r2SCAN+U gives Sc₂MnNiO₆ in R3 (remark: the magnetic order is undecided) a magnetic moment of 0.1 μB per atom.
r²SCAN gives ReWTa₂(111) surface in Fm3̄m a work function of 3.9 eV.
derived from the RPA on the spins' coupling (on r2SCAN+U's orbitals) predicts that Y2MnFeO6 in P21/c has a lead of the best antiparallel order over parallel spins by the RPA of 95 meV per magnetic atom.
HSE predicts that Sr₃SbBr₃ in Pm3̄m has a computed least direct gap of 2.29 eV.
r2SCAN+rVV10 gives YLiS₂ in R3̄m a volume of 20 Å³ per atom.
HSE gives PoO2 in Fm-3m a computed least direct gap of 4.19 eV.
r²SCAN gives Co₂Mn in P3̄m1 a volume of 12 Å³ per atom.
r2SCAN+rVV10 gives CaSb₂Te₄ in R3̄m a bulk modulus of 32 GPa.
GGA-PBEsol predicts that CoMgGe in P4/nmm has a density of 5.73 g/cm³, an energy above competing phases of -67 meV/atom and a states at Fermi level of 0.56 per eV per atom.
HSE predicts that monoclinic ScOF in P2₁/c has a computed least direct gap of 6.53 eV.
r²SCAN gives CrV₅ in Cmmm a shear modulus of 36 GPa and a Young's modulus of 99 GPa.
DFT (HSE06) gives VAl₂O₅ in C2/c (start: HSE06) a band gap of the HSE06 run from which G0W0 starts of 3.25 eV.
r²SCAN gives Ba2HCl2F in P4/nmm a shear modulus of 20 GPa and a Young's modulus of 52 GPa.
the RPA on a reaction (on r2SCAN's orbitals, with some energies from r2SCAN) gives CuNbSi in P4/nmm (remark: with the correction of another form of a product) an energy given off on taking up solid S by the RPA of 1.39 eV per S atom.
r²SCAN predicts that AlFe₅Si₄ in P4/mmm has a magnetic moment of 0.0 μB per atom.
r²SCAN gives CaNaPO₄ in Cmcm a computed band gap of 5.6 eV.
HSE predicts that GeSi3 in P-4m2 has a computed least direct gap of 1.20 eV.
r2SCAN+rVV10 predicts that Ga₂BaTe₂Se₂ in Cccm has a density of 5.09 g/cm³, an energy above competing phases of 19 meV/atom and a cohesive energy of 3.76 eV/atom.
r²SCAN predicts that TaCrO₄ in I4₁md has a bulk modulus of 234 GPa. Experiment gives TaCrO4 (alloy, P42/mnm) a bulk modulus of 181 GPa.
r²SCAN predicts that HfNaSe₂ in R3̄m has a volume of 22 Å³ per atom.
GGA-PBEsol gives K3OBr in Pm-3m (compare: mixture) a volume in PBEsol of 27.57 Å³ per atom and a formation energy in PBEsol of -1.346 eV per atom.
r²SCAN predicts that AlSr₂NaP₃(112̄) surface in C2/m has a surface energy of 0.8 J/m².
r²SCAN gives AlBa₃O in Pm3̄m a formation energy of -1.2 eV per atom.
r²SCAN predicts that Be₂CaAs₂ in P3̄m1 has a formation energy of -0.8 eV per atom.